crystal	symmetry	case	functional	result	measured
O3-sodium cobalt oxide	No. 166	temperature: 300	Boltzmann equation in r²SCAN+U	average lattice thermal conductivity at 300 K from the Boltzmann transport equation with r2SCAN+U 40.68 W m⁻¹ K⁻¹	thermal conductivity 37 W/(m K) (in the basal plane, 300 K)
orthorhombic CoNi2KO6	No. 63	-	Boltzmann equation in r²SCAN+U	average lattice thermal conductivity at 300 K from the Boltzmann transport equation with r2SCAN+U 36.34 W m⁻¹ K⁻¹; wave-like tunneling fraction of the lattice thermal conductivity at 300 K from the Boltzmann transport equation with r2SCAN+U 2 %	-